Calculated properties

Cd$_{2}$P$_{4}$PbSi [I$\bar{4}$2m]
functional: r2SCAN
average volume per atom: 24.0 Å³ per atom

Sc5GaN6 [P4/mmm]
functional: PBEsol0
calculated electronic band gap: 1.73 eV

cubic perovskite barium bismuthate, at 4 GPa
functional: r2SCAN
reflectance (589 nm): 0.381 %
refractive index n (λ = 589 nm): 1.095
imaginary part of the refractive index at 589 nm: 0.087
refractive index n (λ = 193 nm): 2.313
imaginary part of the refractive index at 193 nm: 0.831

CdCu$_{2}$S$_{4}$Si [Ama2]
functional: PBEsol
mean density of states in a window of roughly ±0.4 eV centred on E$_{F}$: 0.240 states/eV per atom

Zn2SnGeP4 [C2], C2 order
functional: SevenNet-l3i5+D3(BJ) (machine-learned potential)
speed of sound (shear waves, polycrystal): 2.510 km s⁻¹
Debye temperature from elastic wave velocities: 303.7 K

TaW$_{4}$ [I4/m]
functional: PBEsol
single-crystal elastic constant C33: 508.1 GPa
single-crystal elastic constant C44: 129.1 GPa
Poisson's ratio (Voigt–Reuss–Hill average): 0.299
isotropic aggregate V$_{P}$: 5.048 km s⁻¹
speed of sound (shear waves, polycrystal): 2.702 km s⁻¹
Debye temperature from elastic wave velocities: 356.5 K
measured: Ta0.20W0.80 (alloy, A2 (bcc), Im-3m): Debye temperature = 354 K (calorimetric, low-temperature limit)

Cu$_{3}$Ga$_{2}$Ni$_{3}$ [Pmmm]
functional: PBEsol
remark: doubtful
mean density of states in a window of roughly ±0.2 eV centred on E$_{F}$: 0.355 states/eV per atom

CdPb$_{4}$S$_{4}$Se [R3m], +2.25% uniaxial strain along [11-20], other dimensions held
functional: GW (G₀W₀@r2SCAN)
calculated electronic band gap: 0.98 eV

GeMg4O5 [I4/mmm], at 15 GPa
functional: r2SCAN
a: 2.984 Å
c: 21.12 Å
volumetric mass density: 4.412 g/cm³
average nearest-neighbor distance: 2.035 Å
shortest Mg nearest-neighbour distance: 2.004 Å
maximum distance from Mg to its first-shell neighbors: 2.219 Å

AuSn4InSb4 [P2]
functional: OFR2
mean density of states in a window of roughly ±0.2 eV centred on E$_{F}$: 0.497 states/eV per atom

SnGe3O8 [C2/m]
functional: r2SCAN
calculated electronic band gap: 2.04 eV

B$_{2}$Co$_{3}$V [P6/mmm]
functional: PET-OMat-S (machine-learned potential)
single-crystal elastic constant C44: 167.0 GPa
Poisson's ratio (Voigt–Reuss–Hill average): 0.299
isotropic aggregate V$_{P}$: 7.239 km s⁻¹
speed of sound (shear waves, polycrystal): 3.876 km s⁻¹
Debye temperature from elastic wave velocities: 607.3 K

AgNbO$_{4}$Zn [C2], C2 order
functional: r2SCAN
average volume per atom: 12.5 Å³ per atom

CoGe$_{2}$Ni$_{7}$Si$_{2}$ [Pm], -1% biaxial strain in the (010) plane
functional: r2SCAN
mean density of states in a window of roughly ±0.4 eV centred on E$_{F}$: 0.446 states/eV per atom
strain energy per atom: 1.848 meV/atom
mean in-plane stress σ$_{∥}$ (positive = tensile): -2.670 GPa

Mg$_{2}$NiO$_{3}$ [P$\bar{3}$m1]
functional: SevenNet-l3i5 (machine-learned potential)
arithmetic mean of the Voigt and Reuss shear moduli: 98.05 GPa
Young's modulus (Voigt–Reuss–Hill average): 244.9 GPa
single-crystal elastic constant C11: 299.8 GPa
single-crystal elastic constant C12: 101.2 GPa
single-crystal elastic constant C13: 90.73 GPa
single-crystal elastic constant C33: 297.8 GPa

SSnZn [P2$_{1}$/m]
functional: r2SCAN
mean density of states in a window of roughly ±0.2 eV centred on E$_{F}$: 0.191 states/eV per atom

Ag$_{2}$O$_{4}$PbSn [P$\bar{6}$m2], at 3 GPa
functional: AM05
remark: doubtful: the gap is so narrow that the bands may be crossed or inverted
calculated electronic band gap: 0.12 eV

AsB$_{2}$Ga$_{2}$N$_{3}$ [P3m1]
functional: r2SCAN+rVV10
a: 2.626 Å
c: 16.98 Å
volumetric mass density: 4.552 g/cm³
average nearest-neighbor distance: 1.873 Å

CsPbBr3 [Cmcm], -2% uniaxial strain along [100]
functional: HSE06
calculated electronic band gap: 3.73 eV

Hf$_{5}$Pb [Cmmm], on the lattice of Nb5Pb
functional: rev-vdW-DF2
mean density of states in a window of roughly ±0.2 eV centred on E$_{F}$: 1.234 states/eV per atom

Al$_{6}$Co$_{5}$ [Immm]
functional: HSEsol
average volume per atom: 11.7 Å³ per atom

Au$_{2}$S$_{2}$Sr [P$\bar{3}$m1]
functional: PBEsol
formation energy from the elements: -0.71 eV per atom

O$_{6}$Sc$_{3}$Y [R$\bar{3}$]
functional: MACE-MPA-0 (machine-learned potential)
formation energy from the elements: -3.59 eV per atom

MoO$_{6}$TaV$_{2}$ [R3], +0.8% biaxial strain in the (0001) plane
functional: PBEsol+U
maximum spin magnetic moment on a single atom: 1.825 μB

AlAuS$_{2}$ [P4$_{2}$/m]
functional: WC
remark: doubtful: it relaxed to a cell whose proportions differ from the given one's by over 8%
m$_{e}$*: 0.45 mₑ

GeLaRu$_{2}$Si [I4mm], +2.25% biaxial strain in the (001) plane
functional: r2SCAN
relative change in the (001) interplanar spacing: -1.799 %

C$_{10}$H$_{22}$MgN$_{4}$O$_{16}$P$_{4}$ [P$\bar{1}$], at 2 GPa
functional: HSE06+D3(BJ)
calculated smallest direct gap: 5.680 eV
m$_{h}$* (harmonic average over directions): 6.677 mₑ

ordered GeS$_{0.5}$Se$_{0.5}$ [Pmn2$_{1}$]
functional: HSE06@PBE
calculated smallest direct gap: 1.599 eV
measured: GeS0.5Se0.5 (alloy, Pnma): smallest direct gap = 1.38 eV (polarised absorption and photoreflectance)

Al$_{2}$AsGa$_{2}$N$_{3}$ [Cm]
functional: LDA
average volume per atom: 13.2 Å³ per atom

BaLa$_{5}$S$_{8}$ [I$\bar{4}$]
functional: r2SCAN
formation energy from the elements: -2.50 eV per atom

Co$_{3}$Mn [P4/mmm]
functional: r2SCAN
formation energy from the elements: -0.12 eV per atom

Co$_{7}$Ni$_{2}$ [P$\bar{3}$1m]
functional: r2SCAN
mean density of states in a window of roughly ±0.2 eV centred on E$_{F}$: 0.894 states/eV per atom
degree of spin polarisation around E$_{F}$: -70.95 %
arithmetic mean of the Voigt and Reuss shear moduli: 98.23 GPa
Young's modulus (Voigt–Reuss–Hill average): 256.2 GPa
single-crystal elastic constant C11: 386.9 GPa
single-crystal elastic constant C12: 156.5 GPa